Sn2GeSTe2 (space group P3m1), neutral antisite tellurium on the germanium sublattice (Te_Ge), 24-atom cell, from the pure elements | revPBE (remark: doubtful: it includes the strain energy of another functional's geometry) | formation energy: 1.56 eV
PtSe2, ultrathin sheet | DFT-r2SCAN | ionization energy: 5.96 eV
wurtzite GaP (space group P63mc) | HSE06@PBE | theoretical smallest direct gap: 2.034 eV; vs observed: GaP (P63mc): band gap 2.19 eV (nanostructure, film, 10 K, photoluminescence excitation)
SnGeSi6O16 (space group C2) | PBE+D3(BJ) | mean electron effective mass: 0.85 m_e